{"compound": "PtCuAl4", "space_group": "I422", "method": "DFT (PBE)", "mean atomic volume [Å³/atom]": 15.7}
{"compound": "CdI2-type iron(II) bromide", "system": "free-standing 2D crystal, 2-layer", "method": "rev-vdW-DF2", "average DOS within approximately ±0.2 eV of the Fermi level [states/eV per atom]": 0.953, "spin polarization near EF [%]": -100, "max. atomic spin moment ms [μB]": 3.452}
{"compound": "hexagonal MoN2Nb", "space_group": "No. 187", "system": "neutral Nb-on-Mo antisite defect (Nb_{Mo}), simulation box of 36 atoms", "method": "DFT (PBE)", "average DOS within approximately ±0.4 eV of the Fermi level [states/eV per atom]": 0.426}
{"compound": "Ni3Ti-type HfPd3(0001) slab", "system": "film thickness 20.9 Å", "method": "DFT (PBEsol)", "remark": "doubtful: it includes the strain energy of another functional's geometry", "surface energy per unit area [J m-2]": 1.83}
{"compound": "triclinic Cl8I3Sb", "space_group": "No. 2", "method": "r2SCAN+D3(BJ)", "unit-cell edge length a [Å]": 7.077, "unit cell dimension b [Å]": 7.089, "unit-cell parameter c [Å]": 7.724, "experiment": "a = 7.09 Å (single crystal, single-crystal X-ray diffraction, on the paper's own axes)"}
{"compound": "B20 nickel monosilicide(001) slab", "system": "film thickness 6.7 Å", "method": "DFT (PBEsol)", "WF [eV]": 4.67, "experiment": "NiSi (Pnma): work function = 4.84 eV (approximate value)"}
{"compound": "monoclinic BiSbSeTe2", "space_group": "No. 12", "system": "free-standing 2D crystal, 2-layer", "method": "DFT (LDA)", "electron affinity χ [eV]": 4.73}
{"compound": "monoclinic Ge3Se3SnTe", "space_group": "No. 6", "method": "rVV10", "calculated energy gap [eV]": 0.56}
{"compound": "La4N3H2F", "space_group": "P2/m", "method": "DFT (PBE)", "remark": "doubtful", "hole effective mass (harmonic mean over directions) [m0]": 1.154}
{"compound": "trigonal Sb2SrZn2", "space_group": "No. 164", "system": "substitutional Se impurity at the Sb site (Se_{Sb}), substituted fraction x = 1/12", "method": "DFT (PBEsol)", "substitutional energy [eV]": -0.57}
{"compound": "monoclinic SSe3SnTi", "space_group": "No. 6", "system": "free-standing 2D crystal, 1 ML", "method": "DFT (LDA)", "average DOS within approximately ±0.2 eV of the Fermi level [states/eV per atom]": 0.201}
{"compound": "rhombohedral Li2NbO6Ta", "space_group": "No. 146", "method": "DFT (PBE)", "mean atomic volume [Å³/atom]": 10.8}
{"compound": "In2PAs", "space_group": "I-42d", "system": "(110) surface, 4.2 Å film", "method": "HSE06@PBE", "ionisation energy [eV]": 5.58}
{"compound": "hexagonal AlGeSr(11-20) slab", "space_group": "No. 187", "system": "film thickness 10.8 Å", "method": "DFT (PBE)", "average DOS within approximately ±0.2 eV of the Fermi level [states/eV per atom]": 0.424}
{"compound": "trigonal C3NbTaTi", "space_group": "No. 156", "system": "neutral vacancy on the Nb sublattice (V_{Nb}), simulation box of 24 atoms", "method": "DFT (PBEsol)", "mean outward relaxation of the nearest neighbours around the defect [Å]": 0.034, "maximum change in position of a host atom [Å]": 0.064}
{"compound": "monoclinic Br2NbP2Sc", "space_group": "No. 6", "system": "free-standing 2D crystal, 1 ML", "method": "HSE03", "calculated minimum direct band gap [eV]": 1.643}
{"compound": "CuGaSSe", "space_group": "Cc", "system": "(010) surface, 11.5 Å film", "method": "DFT (PBE)", "ionisation energy [eV]": 5.21}
{"compound": "Heusler ScCu2In", "space_group": "Fm-3m", "system": "(110) surface, 9.1 Å film", "method": "DFT (r2SCAN)", "WF [eV]": 4.11}
{"compound": "PtSeTe", "space_group": "P3m1", "system": "(11-20) surface, 5.9 Å film", "method": "optB88-vdW", "average DOS within approximately ±0.2 eV of the Fermi level [states/eV per atom]": 0.434}
{"compound": "monoclinic GeLi2S2Se", "space_group": "No. 9", "method": "DFT (PBE)", "hole effective mass (harmonic mean over directions) [m0]": 1.362, "E_mix (ref. Li2GeS3 and Li2GeSe3, both Cc) [meV atom⁻¹]": 10.94}
{"compound": "tetragonal ordered In0.5Ga0.5Se", "space_group": "No. 123", "method": "DFT (r2SCAN)", "average DOS within approximately ±0.4 eV of the Fermi level [states/eV per atom]": 0.370}
{"compound": "orthorhombic palladium monosilicide(010) slab", "system": "film thickness 6.9 Å", "method": "PET-OMat-S (machine-learned potential)", "surface energy per unit area [J m-2]": 1.20}
{"compound": "orthorhombic zirconium germanate", "space_group": "No. 22", "system": "substitutional As impurity at the O site (As_{O}) (3-fold site), +1.5% biaxial strain in the (110) plane (indexed on the ordered cell), 1 in 20", "method": "DFT (PBE)", "total spin magnetic moment of the cell [μB]": 1, "max. atomic spin moment ms [μB]": 0.857}
{"compound": "In2TeSe", "space_group": "P63mc", "system": "sheet, 2 layers", "method": "rev-vdW-DF2", "remark": "doubtful", "electron affinity χ [eV]": 4.59}
{"compound": "rhombohedral AlBiGaO6Y", "space_group": "No. 146", "method": "DFT (PBE)", "remark": "doubtful: it includes the strain energy of another functional's geometry", "formation energy [eV atom⁻¹]": -2.32}
{"compound": "trigonal GePt2", "space_group": "No. 157", "system": "substitutional Ga impurity at the Ge site (Ga_{Ge}) (site 2 of 2), substituted fraction x = 1/9", "method": "DFT (PBE)", "unit-cell edge length a [Å]": 6.803, "unit-cell parameter c [Å]": 3.558, "average distance from the impurity site to the 9 nearest atoms [Å]": 2.614, "per-atom volume change ΔV/V0 [%]": -0.050}
{"compound": "orthorhombic MoSeTe3W", "space_group": "No. 44", "method": "optB88-vdW", "hole effective mass (harmonic mean over directions) [m0]": 0.606}
{"compound": "B20 iron monosilicide(001) slab", "system": "film thickness 8.8 Å", "method": "SCAN", "remark": "doubtful", "WF [eV]": 4.65}
{"compound": "HfNb3S8", "system": "free-standing 2D crystal", "method": "PET-MAD-S 1.6 (machine-learned potential)", "remark": "doubtful: the cell and its end members may not have kept one structure", "mixing enthalpy ΔH_mix with respect to HfS2 and NbS2 in the same 2D structure [meV atom⁻¹]": 10.68}
{"compound": "r-boron nitride", "space_group": "No. 160", "system": "free-standing 2D crystal, 2-layer", "method": "PBE0@PBE", "remark": "doubtful", "electron affinity χ [eV]": 0.52, "experiment": "BN (cubic, F-43m): electron affinity = -0.3 eV"}
{"compound": "tetragonal BrCl5Cs2PbSn", "space_group": "No. 107", "method": "DFT (PBEsol)", "mean atomic volume [Å³/atom]": 35.3}
{"compound": "chalcopyrite silver gallium telluride(110) slab", "system": "film thickness 4.4 Å", "method": "DFT (PBEsol)", "calculated minimum direct band gap [eV]": 1.838, "experiment": "bulk AgGaTe2 (chalcopyrite, I-42d): band gap = 1.32 eV (298 K, direct)"}